* MoSiC2 in #186: PBEsol compression modulus 224 GPa
* YGaN2 in P3m1: PBEsol (remark: doubtful) harmonic average of the effective mass of holes over crystal directions 1.643 m_0
* 4H-ZnS in P63mc: Stillinger-Weber (force field) V/N 19.7 A^3/atom; vs experiment: volume 19.81 Å³/atom (4-layer polytype, diffraction)
* hexagonal lanthanum oxide: PET-OMAD-S (machine-learned potential) (remark: doubtful: it relaxed to a cell whose proportions differ from the given one's by over 8%) compression modulus 148 GPa; vs experiment: bulk modulus 113 GPa (powder, high-pressure equation of state)